Computed values

Sr2MgMoO6 in I4/m, +2.4% uniaxial strain along [100] by PET-OMat-S (machine-learned potential) → energy relative to the unstrained cell 3.999 meV/atom, uniaxial stress, positive in tension 4.168 GPa
GeSiO4 in C2221, +1% biaxial strain in the (010) plane, other dimensions held by DFT-PBEsol → mean distance to the nearest neighbour 1.648 Å, shortest distance from Si to its first shell of neighbours 1.628 Å, longest distance from Si to its first shell of neighbours 1.630 Å
beta-Si3N4 in #176 by DFT-PBEsol (remark: without LO-TO splitting) → highest zone-center phonon frequency 1040 cm-1; vs experiment: highest zone-centre phonon 1047 cm⁻¹ (Raman)
Hg2SnS3 in P-3m1 by DFT-PBEsol → density of states within about 0.2 eV of the Fermi level 0.207 states/eV per atom, shear modulus (Hill average) 21.81 GPa, Young's modulus (Hill average) 59.65 GPa, elastic constant C11 106.8 GPa, elastic constant C12 61.55 GPa, elastic constant C13 59.74 GPa
Cu2Cd2N in #123 by PET-OMat-S (machine-learned potential) → volume 16 Å³/atom
SrZrO3 in #221, lattice fixed to that of SrRuO3 by DFT-HSE06 → theoretical band gap 5.2 eV
La3Al in #221 by optB88-vdW → volume 32 Å³/atom
Ga8Se7S in Cm by PBE+D3(BJ) → volume 24 Å³/atom
LaBiCr2O6 in R3, at 5 GPa by LDA+U (remark: doubtful) → hole mass (harmonic mean over directions) 2.132 m_e
2H-BaMnO3 in #194, +1.5% (0001) biaxial strain by DFT-PBEsol (remark: doubtful: the gap is so narrow that the bands may be crossed or inverted) → theoretical band gap 0.0 eV
LiSrGaP2 in #119, ε_[110] = +1%, uniaxial by GW (G0W0@PBE) → theoretical smallest direct gap 1.389 eV
γ′-TiCo3 by DFT-PBEsol → density 8.392 g/cm³, mean distance to the nearest neighbour 2.505 Å, lattice constant a 3.542 Å, mean distance from the Ti site to its 12 nearest neighbours 2.505 Å; vs experiment: a = 3.613 Å (cubic)